formula & symmetry & system & method & remark & result & observed \\
\hline
O6PbSnSr2 & Fm-3m, #225 & - & MACE-MPA-0+D3(BJ) (machine-learned potential) & - & formation enthalpy -2.16 eV atom⁻¹ & - \\
SrTe3Zr & P63/mmc, #194 & at the lattice parameters of BaZrTe3 & PW91 & - & calculated energy band gap 0.00 eV & - \\
ZrSSe & - & sheet & LDA & - & calculated energy band gap 0.50 eV & - \\
Al4TbY & P6/mmm, #191 & biaxial ε∥ = +1.2%, (11-20) plane & PBEsol & - & ε⊥ (normal to the (11-20) plane) -0.583 % & - \\
Ag3Li & P63/mmc, #194 & - & r2SCAN & doubtful & N(E) within ~0.2 eV of EF 0.293 states/eV per atom & - \\
rutile-type silicon(IV) oxide & - & P = 3 GPa & GLLB-SC & - & calculated energy band gap 8.43 eV & SiO2 (P42/mnm) at ambient pressure: optical gap = 8.75 eV (single crystal, 290 K, optical absorption threshold) \\
NbO2Se2Ta & - & two-dimensional (2D) nanosheet & PBE & - & N(E) within ~0.2 eV of EF 0.449 states/eV per atom & - \\
AgLi3 & Fm-3m, #225 & biaxial ε∥ = +0.8%, (001) plane & BLYP & - & lowest zone-centre optic mode frequency (negative when imaginary) 141.2 cm-1 & - \\
CaLiSb & P4/nmm, #129 & biaxial ε∥ = +3%, (001) plane & WC & - & cell volume per atom 25.2 A^3/atom & - \\
GeO8Si2Zr & I-4, #82 & (001) plane strained biaxially by +1.5%, remaining dimensions unchanged & PBEsol & doubtful & harmonic mean of the directional hole effective masses 1.255 m0 & - \\
AsCrLiO4 & Pnma, #62 & - & PBE+U & - & unit-cell parameter a 9.706 Å; b lattice parameter 6.463 Å; lattice constant c 5.192 Å & - \\
CSi6Sn & P-42m, #111 & ε = +2.25% along [001], all other strain components zero & B3LYP & doubtful: the k-points may have missed a band edge, or a crossing of bands & calculated energy band gap 0.74 eV & - \\
Ta3NiSi4 & Pm & -4.5% biaxial strain in the (001) plane, other dimensions held & RPBE & - & elastic strain energy 94.80 meV atom⁻¹; mean biaxial stress (tension positive) -25.26 GPa & - \\
MoTe4Ti & P-6m2, #187 & (0001) plane strained biaxially by +3%, remaining dimensions unchanged & rev-vdW-DF2 & doubtful & elastic strain energy 18.08 meV atom⁻¹ & - \\
MoS4W & P-6m2, #187 & biaxial ε∥ = +0.5%, (0001) plane & MACE-MPA-0+D3(BJ) (machine-learned potential) & - & elastic strain energy 0.936 meV atom⁻¹; mean biaxial stress (tension positive) 1.657 GPa & - \\
Li2O3Te3V2 & R3, #146 & - & PBEsol & - & formation enthalpy -1.27 eV atom⁻¹ & - \\